Computed values

In4 S1 Te2 (Pnnm)
functional: r2SCAN+rVV10
B_0: 34 GPa

MoO2Cl2 (molybdenum dichloride dioxide) (Cmc21)
functional: DFT-r2SCAN
formation energy from the elements: -1.6 eV atom⁻¹
measured: MoO2Cl2 (phase not stated): formation enthalpy = -720.1 kJ/mol

YAsO3 (P21/m)
functional: r2SCAN+rVV10
mass per unit volume: 5.67 g/cm³
E_coh per atom: 5.83 eV atom⁻¹

Er1 O3 Sm1 (Pnma)
functional: r2SCAN+rVV10
mass per unit volume: 8.62 g/cm³
decomposition energy (negative if stable): 30 meV per atom

CsRb5BaSi8O20 (Pm), temperature: 300
functional: DFT-HSE06
c-axis lattice thermal conductivity at 300 K from the Boltzmann transport equation with HSE06: 0.43 W/m·K

Y2BiO (P4/nmm), (111) surface
functional: DFT-r2SCAN
surface energy per unit area: 0.9 J/m2

Be4 Ge4 Hf3 Lu1 (P-6m2)
functional: DFT-PBEsol
magnetization M: 0.0 μB per atom

Cr3 Te4 (Pm-3m)
functional: DFT-r2SCAN
maximum local moment m_max: 3.64 μB
μ_0M: 0.66 T
Fermi-level spin polarization magnitude: 96 %
energy by which FM order is favored over the best competing order: 81 meV per magnetic atom
measured: Cr3 Te4 (C2/m): saturation moment per atom = 0.857 μB (approximate, printed per Cr atom); Cr3 Te4 (monoclinic, C2/m): ordered moment = 2.68 μB (single crystal, for Cr, 3 K, field-dependent magnetization M(H))

Mg6 S8 Zr1 (P-3m1)
functional: DFT-HSE06
average volume per atom: 19 Å3/atom

Al2 Be2 Mg2 Te7 (C2)
functional: DFT-r2SCAN
average volume per atom: 30 Å3/atom

O3-lithium titanium disulfide, (10-17) slab
functional: DFT-r2SCAN
surface energy per unit area: 0.5 J/m2

Sc4SbSeBr4 (P2/c)
functional: DFT-r2SCAN
B_0: 20 GPa

ferroelectric orthorhombic hafnium oxide
functional: DFT-HSE06
magnetization M: 0.0 μB per atom

As3 Ga1 Sn1 Zn1 (C2221)
functional: Slack's formula on r2SCAN+rVV10's elastic constants
κ_lat at 300 K from Slack's equation: 5.5 W/m·K

Sb1 Te2 Y2 (P4/nmm)
functional: a learned potential, on a structure that the potential relaxed and DFT didn't
mean atomic volume of the structure optimised with a machine-learned potential and not with DFT: 28.31 Å3/atom
ΔE_f with both energy and relaxation from an ML potential instead of DFT: -1.442 eV atom⁻¹
ΔE_MLIP vs. competing phases (MLIP-relaxed, not DFT-relaxed): 56 meV per atom

Cd2 Mg1 P2 (P3m1)
functional: r2SCAN+rVV10
magnetization M: 0.0 μB per atom

Bi1 O2 Y2 (Cmce)
functional: r2SCAN+rVV10
calculated VBM–CBM gap: 0.0 eV
measured: Bi1 O2 Y2 (I4/mmm): band gap = 0 eV (a metal, no gap)

ordered Cd0.75Zn0.25Se (P-43m)
functional: DFT-HSE06
calculated smallest direct gap: 1.70 eV

ordered Cd0.5Zn0.5P2 (C2)
functional: HSEsol
high-frequency dielectric constant: 8.24
frequency of the lowest Γ-point optical mode: 88 cm-1
highest optical phonon frequency for q → 0 including the nonanalytic term: 497 cm-1

monoclinic yttrium oxytungstate, gap: HSE06, wavelength: 193, period: 100, width: 30, height: 150
functional: r2SCAN with the gap of HSE06, with independent particles
refractive index n of the film at 193 nm: 2.38
Im(ñ) of the film at 193 nm: 1.04

Nb1 O5 Pa1 (Pbcm), element: O
functional: harmonic phonons in HSE06 (as a correction to r2SCAN's)
lowest zone-center optical phonon frequency (HSE06, imaginary shown as negative): 51 cm-1
HSE06 highest zone-center phonon frequency without the non-analytical correction: 869 cm-1
lowest phonon frequency at cell-doubling wavevectors (HSE06, negative if imaginary): 30 cm-1
HSE06 most negative phonon frequency (0 if no imaginary modes): 0 cm-1
maximum phonon frequency (HSE06): 998 cm-1
HSE06 mean phonon frequency ⟨ω⟩: 345 cm-1

Bi3 In4 (P21/m), (10-2) slab
functional: r2SCAN+rVV10
workfunction: 4.4 eV

CuAl2-type Ta2Ni (I4/mcm), (112) slab, NSP calculation
functional: DFT-r2SCAN
workfunction: 4.3 eV

F6 Mg1 Mn1 Ni1 (P42nm), temperature: 300
functional: Boltzmann equation in the hybrid HSE06
mode-averaged relative phonon linewidth ⟨Γ/ω⟩ (HSE06 + BTE, 300 K): 1.98 %
off-diagonal share of the lattice thermal conductivity at 300 K in an HSE06 BTE calculation: 7.94 %